Calculated properties

- α-GeTe, +2% uniaxial strain along [11-20]: MS0 volume 26.4 Å³ per atom [measured: unstrained GeTe (Fm-3m): volume = 26.81 Å³/atom (diffraction)]
- hexagonal WSi₂, -1% biaxial strain in the (10-10) plane: r2SCAN energy relative to the unstrained cell 4.660 meV/atom, mean in-plane stress, positive in tension -5.688 GPa
- Al2SSe2 (I41md): r²SCAN+D3(BJ) (remark: without LO-TO splitting) highest zone-center phonon frequency 510 cm⁻¹
- NaAg₄Br₅ (sodium silver bromide) (I4/mmm), on the lattice of NaAg4Cl5: PBEsol mean electronic relative permittivity 6.215, long-wavelength refractive index (mean over directions) 2.493, birefringence (extraordinary less ordinary index) -0.036
- KAgZn₃O₄ (potassium silver zinc oxide) (Cm), +2.4% biaxial strain in the (010) plane: HSE06 volume 14.1 Å³ per atom
- Cu₃Te₂ (copper telluride) (R32): PET-OMat-S (machine-learned potential) formation energy -0.04 eV per atom
- AlSe (aluminum selenide) (P6₃/mmc): PBEsol+D3(BJ) density of states within about 0.2 eV of the Fermi level 0.319 states/eV per atom, mean Fermi velocity 7.630 10⁵ m/s, energy relative to the R3m structure 170.8 meV/atom
- Zr₈ZnCdGa₂ intermetallic (P422): PBEsol density of states within about 0.4 eV of the Fermi level 1.091 states/eV per atom, shear modulus (Hill average) 39.70 GPa, Young's modulus (Hill average) 106.3 GPa, highest zone-centre vibration of the computed cell 270.7 cm⁻¹, energy of mixing from Zr4ZnGa and Zr4CdGa in the I422 structure 0.061 meV/atom, Poisson's ratio (Hill average) 0.339
- BaNbP₂O₈ (C2/m), +1.5% uniaxial strain along [100]: r²SCAN+rVV10 volume 14.4 Å³ per atom
- HfZr₂Co₃Zn₃In₃ (Imm2), +1.5% biaxial strain in the (001) plane, other dimensions held: PBEsol (remark: without LO-TO splitting) highest zone-center phonon frequency 220 cm⁻¹
- Zr₂Al intermetallic (I4/mcm), +4.5% uniaxial strain along [100]: r2SCAN lowest optical phonon at the zone centre (negative if imaginary) 73.79 cm⁻¹
- ScInS₃ (scandium indium sulfide) (P2₁/m), +1.5% uniaxial strain along [010]: rVV10 lowest optical phonon at the zone centre (negative if imaginary) 28.00 cm⁻¹